DFT results

With HSE06, we obtain for a Li$_{3}$CuCl$_{4}$(11$\bar{2}$0) slab in R3m (9.5 Å film) a calculated band gap of 4.10 eV.
Calculations on VNbO$_{4}$ in P2/c with HSE06 yield a volume of 10.8 Å³/atom.
With HSE06, we obtain for MnFe$_{3}$Se$_{4}$F$_{4}$ in P3m1 a net magnetization of 1.42 μ_B/atom.
With HSE06, we obtain for Ag substituting for Pt in Y2Pt in Pnma (1 in 8) a N(E) within ~0.4 eV of E$_{F}$ of 0.764 states/eV per atom.
With r²SCAN, we obtain for sulfur-site arsenic in Rb$_{2}$TaSCl$_{5}$ in I4mm (1 in 4) an a-axis lattice constant of 7.078 Å, a lattice constant c of 10.42 Å, an average distance from the dopant site to its nearest neighbor of 2.416 Å and a volumetric strain based on volume per atom of 0.992 %.
Calculations on SrAg$_{2}$SiTe$_{3}$Se in P1 with PET-OMat-S (machine-learned potential) yield a Voigt–Reuss–Hill shear modulus of 8.98 GPa, a Hill-averaged Young's modulus of 23.81 GPa, a Poisson's ratio (Hill) of 0.325, a speed of sound (longitudinal, polycrystalline) of 2.536 km/s, a v$_{t}$ (polycrystal) of 1.290 km/s and an elastic Debye temperature θ$_{D}$ of 137.8 K.
Calculations on V substituting for Ni in CuAl2-type Ta2Ni in I4/mcm (1 in 8) with HSE06 yield a N(E) within ~0.4 eV of E$_{F}$ of 0.668 states/eV per atom.
With r²SCAN, we obtain for a neutral missing hafnium atom in ordered Hf$_{0.5}$Zr$_{0.5}$WC$_{2}$ in C2/m (32-atom cell) a N(E) within ~0.4 eV of E$_{F}$ of 0.197 states/eV per atom.
With HSE06, we obtain for Cu$_{3}$Au$_{2}$Sn in C2 an E$_{form}$ of -0.06 eV per atom.
Calculations on wolframite-type GaTaO4 in P2/c with r2SCAN-L yield a calculated largest E$_{g}$ near the Fermi energy of 3.756 eV and a calculated gap between the highest occupied and lowest unoccupied levels of 3.756 eV. Measurements on GaTaO4 (P2/c) find a band gap of 4.61 eV (powder, diffuse reflectance).
With r2SCAN+rVV10, we obtain for TiIr2In in P4/mmm a N(E) within ~0.2 eV of E$_{F}$ of 0.365 states/eV per atom and a mean Fermi velocity ⟨v$_{F}$⟩ of 6.378 10⁵ m/s.
With WC, we obtain for a neutral missing indium atom in Sr$_{3}$PtIn$_{3}$Sn$_{2}$ in P31m (27-atom cell, from the pure elements) (remark: doubtful: it includes the strain energy of another functional's geometry) a formation enthalpy of 1.58 eV.
Calculations on the (100) surface of Co4Pt3 in I4/mmm (6.6 Å film) with r²SCAN yield a surface energy per unit area of 2.09 J/m².
Calculations on Ti$_{2}$BiSb in P2$_{1}$ with HSE12s yield a calculated band gap of 0.00 eV.
With r²SCAN, we obtain for ScTaGa in P4/nmm an a-axis lattice constant of 3.926 Å and a lattice constant c of 7.527 Å.
With PBEsol+DMFT, we obtain for Cs$_{2}$CoSiO$_{4}$ in Cmc2$_{1}$ a largest screened d-shell local moment in the paramagnetic phase of 2.878 Bohr magnetons and a largest instantaneous d-shell magnetic moment of 2.904 Bohr magnetons.
Calculations on Sc substituting for Ta in Ti6TaSiC4 in P-6m2 (1 in 4) with r²SCAN yield a ΔE$_{sub}$ of -0.09 eV.
Calculations on a neutral missing yttrium atom in Y$_{2}$Sc$_{4}$AlN$_{7}$ in R$\bar{3}$m (42-atom cell) with HSE06 yield a calculated largest E$_{g}$ near the Fermi energy of 1.175 eV, a calculated gap between the highest occupied and lowest unoccupied levels of 0.000 eV and a largest atomic spin magnetic moment of 0.145 Bohr magnetons.
Calculations on a Sc$_{2}$SbTe(11$\bar{2}$0) slab in R$\bar{3}$m (8.2 Å film) with HSE06 yield a calculated band gap of 0.00 eV.
Calculations on beta-MgMoO$_{4}$ with r²SCAN yield a lowest photon energy hν with α ≥ 10 μm⁻¹ of 4.394 eV, a power reflection coefficient at 589 nm of 12.48 %, an index of refraction at 589 nm of 2.093, an Im(ñ) at 589 nm of 0.000, an index of refraction at 193 nm of 2.021 and an Im(ñ) at 193 nm of 0.683. Experimentally, MgMoO4 (C2/m) has a refractive index of 1.83 (powder, at 589 nm, middle principal value, grain immersion in white light).
With r2SCAN+D3(BJ)-ATM, we obtain for oxygen-site sulfur (site 3 of 3) in thortveitite-type In$_{2}$Si$_{2}$O$_{7}$ (1 in 28) a calculated largest E$_{g}$ near the Fermi energy of 2.781 eV and a calculated gap between the highest occupied and lowest unoccupied levels of 2.781 eV.
Calculations on a (11$\bar{2}$0)-oriented barium nickelate surface in P6$_{3}$mc (11.2 Å thick film) with OFR2 yield a valence band maximum below the vacuum level of 4.67 eV.
Calculations on a neutral H interstitial in Hf4NbN4 in I4/m (36-atom cell) with vdW-DF3-opt1 yield a N(E) within ~0.4 eV of E$_{F}$ of 0.305 states/eV per atom.
Calculations on Co3IrGa4 in Pmmm with PET-OMat-S (machine-learned potential) yield an E$_{form}$ of -0.28 eV per atom.
With r²SCAN, we obtain for the (100) surface of Y4ScAs5 in I4/m (9.0 Å film) a valence band maximum below the vacuum level of 4.15 eV.
With HSE06, we obtain for RuTlF$_{6}$ in R$\bar{3}$m (remark: doubtful: it includes the strain energy of another functional's geometry) an E$_{form}$ of -1.96 eV per atom.
With r²SCAN, we obtain for barium-site zirconium in Ba$_{2}$SrInO in P4/mmm (1 in 12) a N(E) within ~0.4 eV of E$_{F}$ of 0.547 states/eV per atom.
Calculations on a PtAu$_{3}$(110) slab in P4/mmm (4.1 Å film) with PBEsol yield a N(E) within ~0.2 eV of E$_{F}$ of 0.689 states/eV per atom.
With HSE06, we obtain for ordered In$_{0.25}$Ga$_{0.75}$P$_{0.25}$Sb$_{0.75}$ in Amm2 a calculated band gap of 0.63 eV.
With r²SCAN, we obtain for the (10-10) surface of WCo4Al in P-3m1 (4.0 Å film) a work function of 4.49 eV.
Calculations on a Sc$_{8}$InS$_{4}$(101) slab in I4/m (3.4 Å film) with BLYP yield a N(E) within ~0.2 eV of E$_{F}$ of 1.593 states/eV per atom.
With HSE06, we obtain for nickel-site platinum in Ni3Sn-type Ni$_{3}$In (1 in 18) (remark: doubtful: the cells may differ in a second way, such as a distortion that only some of them made, so their differences needn't come from the stated change) a ΔE$_{sub}$ of -1.45 eV.